{"compound": "Ba₃SrHf₂S₈", "space_group": "C2, monoclinic", "method": "HISS", "calculated band gap [eV]": 4.30}
{"compound": "WMo₅N₃", "space_group": "P3m1, trigonal", "method": "r2SCAN+SOC", "calculated band gap [eV]": 0.00}
{"compound": "InGaAl₂P₄", "space_group": "Cm, monoclinic", "system": "-1.5% biaxial strain parallel to (001)", "method": "PBE0", "calculated band gap [eV]": 2.75}
{"compound": "Mo₂CuRh", "space_group": "I4/mmm, tetragonal", "method": "r2SCAN meta-GGA", "calculated band gap [eV]": 0.00}
{"compound": "TiHfCAs", "space_group": "P6₃mc, hexagonal", "system": "lattice parameters set to TiNbCAs values", "method": "HSE06 hybrid DFT", "calculated band gap [eV]": 0.00}
{"compound": "BeZnHgTe₃", "space_group": "Cc, monoclinic", "method": "HSE06 hybrid DFT", "calculated band gap [eV]": 1.91}
{"compound": "In2As", "space_group": "P63/mmc", "method": "LDA (VWN)", "calculated band gap [eV]": 0.00}
{"compound": "PbBi₂S₄", "space_group": "R-3m, rhombohedral", "method": "r2SCAN+rVV10+SOC", "calculated band gap [eV]": 0.41}
{"compound": "LiSbTe₂", "space_group": "R-3m, rhombohedral", "method": "r2SCANh", "calculated band gap [eV]": 1.32}
{"compound": "Mg₂AgAlS₄", "space_group": "I-42m, tetragonal", "method": "HSE06 hybrid DFT", "calculated band gap [eV]": 3.62}
{"compound": "HfZrS₃Te", "space_group": "Cm, monoclinic", "system": "+1.5% biaxial strain parallel to (100)", "method": "DFT-LDA", "remark": "doubtful: the gap is so narrow that the bands may be crossed or inverted", "calculated band gap [eV]": 0.07}
{"compound": "TaMoIr₂", "space_group": "Cmmm, orthorhombic", "method": "r2SCAN meta-GGA", "calculated band gap [eV]": 0.00}
{"compound": "InBiSb₂Se₂Te₄", "space_group": "Pm, monoclinic", "method": "HISS", "calculated band gap [eV]": 0.56}
{"compound": "Ni₂GaZn", "space_group": "P6₃/mmc, hexagonal", "method": "DFT-LDA", "calculated band gap [eV]": 0.00}
{"compound": "SrAg2P4", "space_group": "I4/mmm", "method": "HSE06 hybrid DFT", "calculated band gap [eV]": 0.00}
{"compound": "HfTiSi₂O₈", "space_group": "I-4m2, tetragonal", "system": "lattice parameters set to HfSnSi₂O₈ values", "method": "DFT (PBEsol)", "calculated band gap [eV]": 2.43}
{"compound": "CsKAsF₆", "space_group": "P3m1, trigonal", "method": "r2SCAN meta-GGA", "calculated band gap [eV]": 0.00}
{"compound": "In₃Al₃As₂Sb₄", "space_group": "P3m1, trigonal", "method": "TPSSh", "calculated band gap [eV]": 0.18}
{"compound": "WSTe", "space_group": "Cm, monoclinic", "method": "HISS", "calculated band gap [eV]": 0.85}
{"compound": "orthorhombic GeS", "space_group": "Pnma", "method": "r2SCANh", "calculated band gap [eV]": 1.84, "expt.": "band gap 1.59 eV (single crystal, room-temperature absorption)"}
{"compound": "TaNb₃Se₂", "space_group": "P4mm, tetragonal", "system": "-3% biaxial strain parallel to (001)", "method": "HSE06+D3(BJ)", "calculated band gap [eV]": 0.00}
{"compound": "AgHSe", "space_group": "Aem2", "system": "+1% biaxial strain in the (100) plane", "method": "HSE06+D3(BJ)", "remark": "doubtful: it relaxed to a cell whose proportions differ from the given one's by over 8%", "calculated band gap [eV]": 1.91}
{"compound": "SrGeF", "space_group": "R-3m, rhombohedral", "method": "HSE06 hybrid DFT", "calculated band gap [eV]": 1.12}
{"compound": "KYSSe", "space_group": "R3m, rhombohedral", "method": "DD-r2SCANH", "calculated band gap [eV]": 3.50}